Computed values

Crystal & Symmetry & Case & lab value & Functional & Remark & Result \\
\hline
BeAl$_{2}$Te$_{3}$Se & #1 & under uniaxial strain of +1.5% in the [100] direction & - & r2SCAN meta-GGA & - & strain-induced change in total energy 0.856 meV/atom; tension-positive uniaxial stress 0.674 GPa \\
AsSeBr & #156 & - & - & HSE06+D3(BJ) & - & calculated energy band gap 1.51 eV \\
KLiCdSe$_{2}$ (potassium lithium cadmium selenide) & #156 & - & - & PET-MAD-S 1.6 (machine-learned potential) & - & bulk modulus 31 GPa \\
Mg$_{2}$SSe & #166 & (0001) plane strained biaxially by -2% & - & r2SCAN meta-GGA & - & a 3.693 Å; lattice constant c 18.66 Å; crystal density 3.610 g/cm^3; average nearest-neighbor distance 2.621 Å; minimum first-shell distance around S 2.604 Å; largest S–ligand distance in the first coordination shell 2.604 Å \\
CsKAgSb (cesium potassium silver antimonide) & #11 & ε$_{biax}$ = -3.6% in the (001) plane, all other strains zero & - & r2SCAN meta-GGA & without LO-TO splitting & top zone-centre optical mode 202 1/cm \\
Ba2Li2CoO2Se2 & I4/mmm & - & - & rVV10 & doubtful: it includes the strain energy of another functional's geometry & ΔE$_{f}$ -1.75 eV per atom \\
alpha-PbO2-type GeO$_{2}$ & #60 & shear strain of +5.4% between the [001] and [010] directions & - & rigid-ion Morse (force field) & - & lowest ω$_{opt}$(Γ) (< 0 if imaginary) 166.9 1/cm \\
Heusler MnFe$_{2}$Si & - & - & saturation moment per atom 0.4625 μB (2 K, spontaneous magnetization) & r2SCAN+SOC & - & net spin moment 0.75 μB/atom \\